HgCdO2 (space group C2/m) was studied in r²SCAN+rVV10, where its magnetic moment equals 0.00 μB/atom.
Y3BiAl2O9 (space group P21/c) was studied in r²SCAN, where its volume equals 13.9 Å³/atom.
Li3Pd4Be16Al (space group P-43m) was studied in GGA-PBEsol, where its phonon-limited resistivity at 300 K along the best direction equals 13.61 μΩ cm, its ratio of the highest to the lowest resistivity by direction equals 1.00, its phonon-limited resistivity at 77 K by Ziman's formula equals 0.71 μΩ cm, its rise of the phonon-limited resistivity with temperature at 300 K equals 0.510 % per K, its Drude lifetime of the electrons at 300 K equals 23.1 fs and its plasma energy in PBEsol equals 3.95 eV.
orthorhombic platinum hafnium oxide (Pt2HfO6) (space group Cmmm, No. 65) was studied in HSE, where its calculated band gap equals 1.79 eV.
tetragonal lead cerium nitride (PbCeN) (space group P4/nmm, No. 129) was studied in r²SCAN, where its share of the positive part of the expansion at 300 K that modes with a negative Grüneisen parameter cancel, by r2SCAN equals 0.00 %, its mean linear thermal expansion at 300 K in the full quasi-harmonic approximation by r2SCAN equals 18.6 10⁻⁶/K and its product of Young's modulus and the square of r2SCAN's mean linear expansion at 300 K equals 18.5 J/(m³ K²).
Within r²SCAN, tetragonal intermetallic Ba4Sn (space group P4/nbm, No. 125) is found to have a formation energy of -0.36 eV/atom.
monoclinic intermetallic La3Lu5Pd4 (space group Pm, No. 6) was studied in r²SCAN, where its shear modulus equals 16 GPa and its Young's modulus equals 44 GPa.
Experiment gives Ta3AlC2 (P63/mmc) a volume of 13.32 Å³/atom (293 K, diffraction). Within r²SCAN, rhombohedral tantalum aluminum carbide (Ta3AlC2) (space group R3m, No. 160) is found to have a volume of 13.2 Å³/atom.
defect chalcopyrite HgGa2Se4 (space group I-4, No. 82) was studied in r²SCAN+rVV10, where its shear modulus equals 22 GPa and its Young's modulus equals 55 GPa.
monoclinic Mo3O6F2 (space group P2/m, No. 10) was studied in r²SCAN, where its formation energy equals -2.21 eV/atom.
Within r²SCAN, Reuss's bound at 300 K, LiMn2Te3 (space group Imm2) is found to have a Reuss bulk modulus at 300 K by r2SCAN of 29.0 GPa.
Within anisotropic Eliashberg theory in r²SCAN, orthorhombic praseodymium thulium lead germanide (Pr4TmPb3Ge) (space group Cmc21, No. 36) is found to have a superconducting temperature by anisotropic Eliashberg theory in r2SCAN of 0.2 K.